| crystal | symmetry | measured | theory | shear modulus [GPa] | Young's modulus [GPa] |
|---|---|---|---|---|---|
| KNaCu₆S₄ | C2/m, monoclinic | - | r2SCAN+rVV10 | 21 | 55 |
| HgCd₇Te₈ | F4̄3m, cubic | - | r2SCAN+rVV10 | 14 | 37 |
| Hf₂Zr₂Ta₂O₁₃ | C2/m, monoclinic | - | r2SCAN meta-GGA | 48 | 132 |
| Ba₂C₃ | C2/m, monoclinic | - | r2SCAN+rVV10 | 23.4 | 61.5 |
| Mo₂RuAl₄B₂ | I4̄m2, tetragonal | - | r2SCAN meta-GGA | 146 | 355 |
| Zr2Rh5PtB | I4mm | - | r2SCAN meta-GGA | 101 | 267 |
| Ag₃Zn₂Ga | P3̄m1, trigonal | - | r2SCAN meta-GGA | 20 | 57 |
| BaPbHf2Ge3O12 | P212121 | - | r2SCAN meta-GGA | 39 | 93 |
| MgZnAl₂Sb₂Te₂ | P2₁, monoclinic | - | r2SCAN meta-GGA | 24 | 61 |
| LiMo₂O₆ | R3, rhombohedral | - | r2SCAN+rVV10 | 90 | 213 |
| Sc2BiTe | P-6m2 | - | r2SCAN+rVV10 | 40 | 101 |
| ScAlSe₃ | R3m, rhombohedral | - | r2SCAN+rVV10 | 24 | 60 |
| Ba₂Ta₅Nb₁₀O₃₂ | P1, triclinic | - | r2SCAN meta-GGA | 73 | 186 |
| CsTi2V3O12 | R-3c | - | r2SCAN+U | 44 | 113 |
| Sc5GeTe4 | I4/m | - | r2SCAN meta-GGA | 38 | 95 |
| LuPtH | P63/mmc | - | r2SCAN+rVV10 | 46 | 120 |
| Mn2CoIr6Ga2Ge | Immm | - | r2SCAN meta-GGA | 100 | 263 |
| HfO₂ | Pbca, orthorhombic | HfO2 (P21/c): shear modulus = 109.2 GPa (powder, sonic resonance at room temperature); HfO2 (monoclinic, P21/c): Young's modulus = 240 GPa (298 K) | r2SCAN meta-GGA | 81 | 213 |
| Nb3Ag | Cmmm | - | r2SCAN meta-GGA | 51 | 138 |
| Cs₈Ga₂₇Sb₁₉ | R3, rhombohedral | - | r2SCAN+rVV10 | 33 | 80 |
| NaFe(SeO₃)₂ | P3̄m1, trigonal | - | r2SCAN meta-GGA | 25 | 64 |
| ZrTeSe2 | Pnma | - | r2SCAN+rVV10 | 24 | 58 |
| VZn₂Al | P4/mmm, tetragonal | - | r2SCAN meta-GGA | 87 | 203 |
| CuZn₄O₅ | I4̄, tetragonal | - | r2SCAN+U+rVV10 | 33 | 91 |
| NbV3O10 | P4/n | - | r2SCAN+U | 37 | 82 |
| V₄CN₃ | P6̄m2, hexagonal | - | r2SCAN meta-GGA | 239 | 580 |
| Ca₂CuTaO₆ | P2₁/c, monoclinic | - | r2SCAN+U | 90 | 229 |
| V₆ReFe₃ | R3̄m, rhombohedral | - | r2SCAN meta-GGA | 81 | 211 |
| VMnCo₄Ge₂ | P4/mmm, tetragonal | - | r2SCAN meta-GGA | 103 | 266 |
| CaOs₃PtSb₁₂ | R3̄, rhombohedral | - | r2SCAN meta-GGA | 66 | 163 |
| LaRu₂RhB₂ | Cmmm, orthorhombic | - | r2SCAN meta-GGA | 109 | 279 |
| K3Bi2InS6 | C2/m | - | r2SCAN+rVV10 | 27 | 67 |